| Compound | Symmetry | Case | Functional | Remark | Result | experiment |
|---|---|---|---|---|---|---|
| tetragonal TlNaCdSnS₄ | I4̄, #82 | - | MS0 | - | formation energy from the elements -0.7 eV per atom | - |
| Hg3Zn4Se7 | I-4m2 | - | r2SCAN meta-GGA | - | cell volume per atom 25 A^3/atom | - |
| tetragonal Ti₂MoNi | P4/mmm, #123 | - | HSE06 hybrid DFT | - | cell volume per atom 15 A^3/atom | - |
| CoCrN2 | P63mc | - | PET-OMat-S (machine-learned potential) | - | cell volume per atom 9 A^3/atom | - |
| Hf₂CSn MAX phase | - | applied [11̄00]–[0001] shear of +2.25% | DFT (PBEsol) | without LO-TO splitting | top zone-centre optical mode 604 cm⁻¹ | - |
| Sn4GePb3 | Pmm2 | - | r2SCAN+SOC | - | cell volume per atom 36 A^3/atom | - |
| rhombohedral CdAl₄P₄Te | R3m, #160 | uniaxial [112̄0] strain of -1% | DFT (PBEsol) | - | lowest optical-branch frequency at the BZ center (negative for an imaginary mode) 26.58 cm⁻¹ | - |
| triclinic In₂LuAlSe₂S₄ | P1, #1 | - | r2SCAN+SOC | - | cell volume per atom 22 A^3/atom | - |
| Al2Se3 | Imm2 | - | DFT-LDA | - | cell volume per atom 24 A^3/atom | Al2Se3 (Cc): volume 24.63 Å³/atom (diffraction) |
| cubic Ag₃Ga | Pm3̄m, #221 | +1.6% (111) biaxial strain | PET-OMat-S (machine-learned potential) | - | cell volume per atom 18 A^3/atom | - |
| SnGe2SiO8 | C2/m | - | M05-2X | - | calculated energy gap 8.0 eV | - |
| eta-AuSn4 | Ccce | +3% uniaxial strain along [100] | DFT (PBEsol) | - | density of states within about 0.2 eV of the Fermi energy 0.470 states/eV per atom; uniaxial stress (tension positive) 1.833 GPa | - |
| rhombohedral KIrSe₂ | R3̄m, #166 | - | DFT (PBEsol) | - | cell volume per atom 22 A^3/atom | - |
| cubic TaCu₂In | Fm3̄m, #225 | (110)-plane biaxial strain: +3%, cell clamped out of plane | DFT (PBEsol) | - | density of states within about 0.2 eV of the Fermi energy 0.521 states/eV per atom; avg. Fermi velocity v_F 3.361 10⁵ m/s; strain-induced change in total energy 27.75 meV atom⁻¹; average in-plane stress (tensile positive) 9.158 GPa | - |
| cubic Mg₂NiPd | Fm3̄m, #225 | - | DFT-LDA | - | cell volume per atom 14 A^3/atom | - |
| NbPt2 | Immm | +0.8% biaxial strain in the (001) plane | r2SCAN+SOC | - | cell volume per atom 16 A^3/atom | unstrained NbPt2 (Immm): volume 15.60 Å³/atom (diffraction) |